Calculated properties

Within PET-OMat-S (machine-learned potential), ZrTaW2Si8 (space group #21) (-1% axial strain in the [100] direction) is found to have an atomic volume of 14.5 Å³/atom.
In experiments on PbHfO3 (Pbam), the volume is 13.97 Å³/atom (diffraction). Within r²SCAN, PbHfO3 (space group I4/mcm) is found to have an atomic volume of 13.8 Å³/atom.
Within LDA, WSTe (space group #187) is found to have an atomic volume of 20.4 Å³/atom.
Experiment gives In6WO12 (R-3) a volume of 12.19 Å³/atom (diffraction). In6WO12 (space group #148) was studied in SevenNet-l3i5+D3(BJ) (machine-learned potential), where its atomic volume equals 12.6 Å³/atom.
When unstrained HGaO2 (Pnma) is measured, the volume is 8.19 Å³/atom (diffraction). Within PBEsol, beta-HGaO2 (+2% isotropic strain within the (001) plane) is found to have an atomic volume of 8.1 Å³/atom.
Within PBEsol, Pt2NiAg2Cu7 (space group Pmmm) (-1.2% biaxial strain in the (001) plane) is found to have an atomic volume of 12.7 Å³/atom.
ordered Hf0.75Zr0.25O2 (space group #38) was studied in PBEsol, where its atomic volume equals 10.9 Å³/atom.
As measured, unstrained Si2N2O (Cmc21) has a volume of 11.81 Å³/atom (diffraction). Si2N2O (space group Cmc21) (-1% biaxial strain in the (010) plane) was studied in PBEsol, where its atomic volume equals 11.8 Å³/atom.
Within LDA, NaBiS2 (space group I41/amd) (+1.2% uniaxial strain along [100]) is found to have an atomic volume of 22.4 Å³/atom.
LiInAsCl (space group #160) was studied in MACE-MPA-0 (machine-learned potential), where its atomic volume equals 26.7 Å³/atom.
When SrZnO2 (Pnma) at ambient pressure is measured, the volume is 13.90 Å³/atom (diffraction). Within rigid-ion Morse (force field), SrZnO2 (space group #156) (P = 0.5 GPa) (remark: doubtful: it relaxed to a cell whose proportions differ from the given one's by over 8%) is found to have an atomic volume of 16.5 Å³/atom.
When unstrained LiH (Fm-3m) is measured, the volume is 8.45 Å³/atom (diffraction). Within PBE+D2, rock-salt LiH (-1.2% isotropic strain within the (111) plane) is found to have an atomic volume of 6.8 Å³/atom.
Experimentally, AgInTe2 (I-42d) has a volume of 33.02 Å³/atom (diffraction). chalcopyrite AgInTe2 was studied in PBE, where its atomic volume equals 35.0 Å³/atom.
As measured, SrAg2Si2 (I4/mmm) has a volume of 20.11 Å³/atom (diffraction). SrAg2Si2 (space group I4/mmm) was studied in PBEsol, where its atomic volume equals 19.5 Å³/atom.
Measurements on unstrained ZnO (P63mc) find a volume of 11.90 Å³/atom (293 K, diffraction). Within PBEsol, wurtzite ZnO (space group P63mc) (-0.75% uniaxial strain along [11-20]) is found to have an atomic volume of 11.8 Å³/atom.
Within PBE, SrAl2Ge2 (space group P-3m1) is found to have an atomic volume of 23.7 Å³/atom.
Within PW91, Ru2RhNiAl4 (space group #166) (-2% axial strain in the [0001] direction) is found to have an atomic volume of 13.1 Å³/atom.
ordered W0.75Mo0.25Se2 (space group #25) (+1.5% axial strain in the [010] direction) was studied in PET-OMat-S+D3(BJ) (machine-learned potential), where its atomic volume equals 20.2 Å³/atom.
MnRuCo2Pt2Ni2 (space group #123) was studied in r²SCAN, where its atomic volume equals 12.8 Å³/atom.
ordered Ga1.5Sc0.5BN3 (space group #156) was studied in rev-vdW-DF2, where its atomic volume equals 10.7 Å³/atom.
Experimentally, BiSCl (Pnma) has a volume of 25.79 Å³/atom (diffraction). Within PBE+D3(BJ), demicheleite-(Cl) (BiSCl) (space group #62) is found to have an atomic volume of 25.3 Å³/atom.
When MnPt3 (Pm-3m) is measured, the volume is 14.80 Å³/atom (diffraction). Within PBE, L12 MnPt3 (space group Pm-3m) is found to have an atomic volume of 15.2 Å³/atom.
Within MACE-MPA-0 (machine-learned potential), Cd5SSe4 (space group R3m) (+1% biaxial strain in the (001) plane) is found to have an atomic volume of 29.8 Å³/atom.
Measurements on Li2IrIn (Fm-3m) find a volume of 17.01 Å³/atom (diffraction). Within optB86b-vdW, Li2IrIn (space group F-43m) is found to have an atomic volume of 15.5 Å³/atom.